First-principles data

Calculations on a 4H-Ge(0001) slab (13.4-Å-thick slab passivated with hydrogen) with DFT (PBE) yield an E_vac − E_CBM of 4.24 eV.
Calculations on O_N in willemite-II Si3N4 (substituted fraction x = 1/16) with DFT-LDA (remark: doubtful: it includes the strain energy of another functional's geometry) yield a ΔE_sub of 1.01 eV.
With DFT (PBE), we obtain for Al2 La1 O6 Y1 (space group R32) (remark: doubtful: it includes the strain energy of another functional's geometry) a mixing energy relative to YAlO3 and LaAlO3 in the R-3c structure of 15.21 meV per atom.
Calculations on a (110) film of CoPt (about 11 Å thick, with Si for the outermost Pt) with DFT (PBE) yield a WF of 4.32 eV.
With r2SCAN meta-GGA, we obtain for an ordered GeSe0.5Te0.5(010) slab (space group Cm) (slab thickness = 6.1 Å) a calculated bandgap energy of 0.93 eV.
Calculations on Ga2AlSb3 (space group P3m1) with PET-OMat-S+D3(BJ) (machine-learned potential) yield a V/N of 28.9 Å3/atom.
With DFT (PBE), we obtain for an ilmenite-type ZnSnO3(0001) slab (slab thickness = 4.8 Å) an E_vac − E_CBM of 4.36 eV.
Calculations on P_C (next to 3 Ti and 3 W) in C4 Ti3 W1 (space group R-3m) (substituted fraction x = 1/16) with DFT (PBE) yield a mean density of states in a window of roughly ±0.4 eV centred on E_F of 0.227 states/eV per atom.
With DFT-LDA, we obtain for a Co1 Ni1 Si4(100) slab (space group C2/m) (slab thickness = 18.7 Å) (remark: doubtful: it includes the strain energy of another functional's geometry) a surface energy γ of 1.57 J/m^2.
With r2SCAN meta-GGA, we obtain for Ge5 Si1 (space group P3m1) a unit-cell edge length a of 3.963 angstrom and a cell parameter along the c axis of 19.66 angstrom.
Calculations on ordered TlGaSe0.25S0.25Te1.5 (space group Amm2) with PBE0@PBE yield a calculated bandgap energy of 1.64 eV.
With r2SCAN meta-GGA, we obtain for Cd substituting for In in wurtzite InP (space group P63mc) (1 in 18) (remark: doubtful) a ΔE_sub of 1.12 eV.
With PBE+D4, we obtain for V_Se^{0} in gray selenium (Se) (27-atom supercell, elemental reference states) (remark: doubtful: it includes the strain energy of another functional's geometry) an E_form of 1.42 eV.
With DFT (PBEsol), we obtain for a L10 NiCu(110) slab (slab thickness = 3.5 Å) an average distance from each atom to its closest neighbor of 2.393 angstrom, a film thickness measured between the outermost atomic centers of 1.764 angstrom and a smallest interatomic separation of 2.349 angstrom.
With DFT (PBE), we obtain for a C1 N1 Nb1 Ta1(11-20) slab (space group R3m) (slab thickness = 7.9 Å) an average distance from each atom to its closest neighbor of 2.096 angstrom, a film thickness measured between the outermost atomic centers of 6.391 angstrom and a smallest interatomic separation of 2.042 angstrom.
Calculations on O2 Sn1 (space group P6222) with WC yield a V/N of 22.6 Å3/atom. Measurements on O2 Sn1 (P42/mnm) find a volume of 11.92 Å³/atom (diffraction).